{"compound": "V₃Te₂", "space_group": "I4/mmm", "method": "r²SCAN+rVV10", "average volume per atom [Å^3/atom]": 19.8}
{"compound": "Au₂CaKAs₂", "space_group": "P3̄m1", "method": "r²SCAN", "average volume per atom [Å^3/atom]": 25.1}
{"compound": "TcY₆CaSi₈O₂₈", "space_group": "P1", "method": "r²SCAN", "average volume per atom [Å^3/atom]": 12.6}
{"compound": "Sn₁₆In₁₆O₅₅Se", "space_group": "Cmm2", "method": "r²SCAN", "average volume per atom [Å^3/atom]": 12.4}
{"compound": "ZrMgF₆", "space_group": "Fm3̄m", "method": "r²SCAN", "average volume per atom [Å^3/atom]": 15.9}
{"compound": "Nd8PoO3(AsO4)7F", "space_group": "P1", "method": "r²SCAN", "average volume per atom [Å^3/atom]": 13.5}
{"compound": "Ti₃BeCs₂O₈", "space_group": "Pc", "method": "r²SCAN", "average volume per atom [Å^3/atom]": 18.2}
{"compound": "Al₄Ga₂Pd₄Rh", "space_group": "P3̄m1", "method": "r²SCAN", "average volume per atom [Å^3/atom]": 14.9}
{"compound": "BiRu₄Sc₃", "space_group": "Im3̄m", "method": "r²SCAN+rVV10", "average volume per atom [Å^3/atom]": 16.4}
{"compound": "Ni₃GeSi₅", "space_group": "P3m1", "method": "r²SCAN", "average volume per atom [Å^3/atom]": 13.4}
{"compound": "PbS", "space_group": "Cmcm", "method": "r²SCAN+rVV10", "average volume per atom [Å^3/atom]": 25.8, "expt.": "PbS (Fm-3m): volume = 25.91 Å³/atom (150 K, diffraction)"}
{"compound": "GaCo₃₅Y₁₁CeB₂₄", "space_group": "Amm2", "method": "r²SCAN", "average volume per atom [Å^3/atom]": 10.8}
{"compound": "NiSr₂O₄", "space_group": "I4/mmm", "method": "r²SCAN", "average volume per atom [Å^3/atom]": 12.7}
{"compound": "ZrHfZnN₃", "space_group": "Cm", "method": "r²SCAN", "average volume per atom [Å^3/atom]": 13.3}
{"compound": "PtLa₂C", "space_group": "Cmcm", "method": "r²SCAN", "average volume per atom [Å^3/atom]": 23.1}
{"compound": "SrVSi2O6", "space_group": "C2/c", "method": "r²SCAN", "average volume per atom [Å^3/atom]": 11.8}